DFT (r2SCAN) run on B1 barium sulfide, external pressure of 0.5 GPa finished: computed electronic band gap = 2.56 eV [lab value: BaS (rock salt, Fm-3m) at ambient pressure: band gap = 3.78 eV (indirect)]
SCAN run on D0a TaNi₃ (remark: doubtful: it includes the strain energy of another functional's geometry) finished: heat of formation = -0.34 eV/atom
DFT (r2SCAN) run on SnPbZrNbO₆ [Imm2], +1.5% [100] uniaxial strain finished: V/N = 14.2 Å³ per atom
DFT-PBEsol run on Ti3VO8 [C2/m], -0.75% biaxial strain in the (100) plane (remark: doubtful) finished: electronic density of states near the Fermi level (within about 0.4 eV) = 0.285 states/eV per atom, spin polarization around the Fermi energy = 81.60 %
MACE-MPA-0+D3(BJ) (machine-learned potential) run on indium monosulfide [R3m] (remark: without LO-TO splitting) finished: highest Γ-point phonon frequency = 302 1/cm [lab value: InS (Pnnm): highest zone-centre phonon = 317.6 cm⁻¹ (single crystal, 300 K, Raman scattering)]
DFT-PBE run on SbScSe₂Te, 2D sheet (remark: without LO-TO splitting) finished: highest Γ-point phonon frequency = 248 1/cm
DFT-PBEsol run on Nb₂TiRe [P2/m] finished: lattice constant a = 2.807 Å, cell length b = 4.516 Å, unit cell dimension c = 5.218 Å, calculated density = 10.77 g/cc, mean nearest-neighbour (NN) spacing = 2.695 Å, angle β between the conventional lattice vectors a and c = 101.8 deg
PBE0 run on double perovskite strontium magnesium tungstate [I4/m], under biaxial strain of -3% in the (001) plane finished: computed electronic band gap = 5.29 eV [lab value: unstrained Sr2MgWO6 (I4/m): band gap = 3.6 eV (powder, diffuse reflectance)]
HSE06@PBE run on NaP2BiSe6 [P21], -1% biaxial strain in the (001) plane (remark: doubtful: the k-points may have missed a band edge, or a crossing of bands) finished: computed electronic band gap = 2.54 eV
HSE06@PBE run on SrGe₆N₈ [Imm2], keeping the SrSi₆N₈ lattice finished: computed minimum direct band gap = 4.388 eV
PET-OMAD-S (machine-learned potential) run on CaSn3Se2S2 [P4/mmm], -1% biaxial strain in the (001) plane finished: V/N = 24.4 Å³ per atom
DFT-PBEsol run on Cd2ZnTe3 [P3m1], -3.6% biaxial strain in the (0001) plane finished: V/N = 30.8 Å³ per atom
DFT-PBEsol run on LiVF₄ [I4₁/a], without spin polarization finished: V/N = 9.5 Å³ per atom
HSE06@PBE run on BiSbTe₃, 2D sheet, ε_yy = +1.5%, other strain components zero, y in-plane and ⊥ shortest lattice vector finished: computed minimum direct band gap = 1.318 eV
PBE0@PBE run on Y₂NBr₃ [Ibam], external pressure of 1.5 GPa finished: computed electronic band gap = 4.93 eV
DFT (r2SCAN) run on BaGaGeH [P3m1], under biaxial strain of +1.5% in the (11-20) plane finished: computed minimum direct band gap = 0.357 eV
DFT-PBEsol run on Ni₃AgCuIn [P-6m2], external pressure of 2.5 GPa finished: electronic density of states near the Fermi level (within about 0.2 eV) = 0.636 states/eV per atom
SCAN run on Mg₂SnSiN₄ [C2] (remark: doubtful: it includes the strain energy of another functional's geometry) finished: heat of formation = -0.87 eV/atom
RPBE run on NiFe [Imma] finished: electronic density of states near the Fermi level (within about 0.4 eV) = 0.846 states/eV per atom, spin polarization around the Fermi energy = -52.11 %, highest spin moment of any atom = 2.709 μB [lab value: Fe0.5Ni0.5 (alloy, Fm-3m): ordered moment = 2.6 μB (for Fe, neutron diffraction and magnetometry)]
r2SCAN+rVV10 run on Sn3SiO8 [Pmmm], -1% biaxial strain in the (010) plane finished: harmonic average of the effective mass of holes over crystal directions = 1.803 m_e
DFT-PBEsol run on Ba2ZrTiO6 [P4/mmm], +0.5% uniaxial strain along [001] (remark: doubtful) finished: average electron effective mass = 0.67 m_e
DFT-PBEsol run on In₂GaAlO₆ [Cm], applied [100]–[010] shear of +3.38% finished: mean nearest-neighbour (NN) spacing = 1.873 Å, minimum first-shell distance around O = 1.766 Å, longest O–neighbour distance in the first coordination sphere = 1.870 Å
rev-vdW-DF2 run on Ge2SbAsTe5 [P3m1], -1% biaxial strain in the (0001) plane finished: lattice constant a = 4.170 Å, unit cell dimension c = 17.07 Å, calculated density = 6.329 g/cc, mean nearest-neighbour (NN) spacing = 2.946 Å, minimum first-shell distance around Ge = 2.951 Å, longest Ge–neighbour distance in the first coordination sphere = 2.998 Å
DFT-PBEsol run on TiSi₂C₃ [P3m1] finished: V/N = 11.2 Å³ per atom
DFT-PBEsol run on Ti₃PtSi₄ [Pm], (001) in-plane biaxial strain of +1.6%, no out-of-plane cell relaxation finished: electronic density of states near the Fermi level (within about 0.2 eV) = 0.662 states/eV per atom, half-trace of the in-plane stress tensor (compression negative) = 5.554 GPa
SevenNet-0 (machine-learned potential) run on Sr₂HfRuO₆ [P4/mmm] (remark: without LO-TO splitting) finished: highest Γ-point phonon frequency = 755 1/cm
DFT (r2SCAN) run on ordered Mg₀.₄Zn₀.₆O [Imm2], under biaxial strain of -0.5% in the (001) plane finished: longest Mg–neighbour distance in the first coordination sphere = 1.968 Å, strain perpendicular to the (001) plane = 0.745 %
DFT-PBEsol run on Hf3ZrO8 [P1], +0.5% biaxial strain in the (001) plane finished: V/N = 11.0 Å³ per atom
DFT-PBE run on L12 Fe₃Pt, -1% [001] uniaxial strain finished: net magnetic moment μ = 2.00 μ_B/atom [lab value: unstrained Fe0.75Pt0.25 (alloy, Fm-3m): saturation moment per atom = 2.2 μB (magnetization)]
DFT (LDA) run on Ge₄SSe₂Te [Pm], +3% [010] uniaxial strain finished: computed minimum direct band gap = 0.510 eV
DFT-PBEsol run on potassium dichloroargentate [P4/mmm] finished: calculated density = 3.723 g/cc, mean nearest-neighbour (NN) spacing = 2.883 Å, lattice constant a = 4.105 Å, unit cell dimension c = 5.767 Å, average K-site bond length (6 nearest neighbors) = 2.896 Å
rev-vdW-DF2 run on iron(III) iodide [P6₃/mcm] finished: V/N = 31.3 Å³ per atom